1. CdAs₂ (cadmium diarsenide) (I4₁22), (001) in-plane biaxial strain of +2%: r2SCAN theoretical minimum direct energy gap 1.094 eV
2. Mo (molybdenum): PET-OMAD-S (machine-learned potential) Hill shear modulus 92.32 GPa, polycrystalline Young's modulus (Hill) 247.5 GPa, c11 425.0 GPa, c12 175.3 GPa, c44 75.31 GPa, Hill-averaged Poisson ratio 0.341; vs experimental value: shear modulus = 123 GPa (isotropic-solid value), Young's modulus = 325 GPa (293 K), C11 = 460 GPa (bcc), C12 = 179 GPa (single crystal), C44 = 109 GPa (body-centered cubic, quoted earlier experiment), Poisson's ratio = 0.32
3. NbS₂Te₂W (P6̄m2): PBE (remark: doubtful: it includes the strain energy of another functional's geometry) E_form -0.5 eV per atom
4. GeS₂Sn (Cmc2₁): LDA minimum optical phonon frequency ω_min at the Γ point (imaginary modes negative) -53.18 1/cm
5. GePt₂Si (P2₁/m), (010) in-plane biaxial strain of +0.5%: PBE cell volume per atom 16 Å3/atom
6. Sn3GeTe3Se (R3m), -2% biaxial strain in the (0001) plane: PBEsol lattice strain perpendicular to the (0001) planes 2.691 %
7. HgSeSnTe (R3m): SCAN (remark: doubtful) mean Fermi velocity ⟨v_F⟩ 8.512 10⁵ m/s
8. NbGe₂ (niobium digermanide) (Fddd): LDA theoretical electronic band gap 0.0 eV; vs experimental value: NbGe2 (P6222): band gap = 0 eV (a metal, no gap)